* ZnCuSi [P-62m], at the lattice parameters of ScCuSi: r2SCAN calculated band gap 0.00 eV
* Cd2ZnS2Se [Imm2]: PBE calculated band gap 0.89 eV
* MgCd2HgTe4 [Cm], uniaxial strain ∥ [001]: -2.4%: HSE06+D3(BJ) calculated band gap 1.44 eV
* WSSe [P3m1], biaxially strained by +1.6% in the (0001) plane: PBE+D3(BJ) calculated band gap 0.51 eV [lab value: WSSe (P3m1): optical gap = 1.9 eV (film, 1 layer, 0 K, photoluminescence)]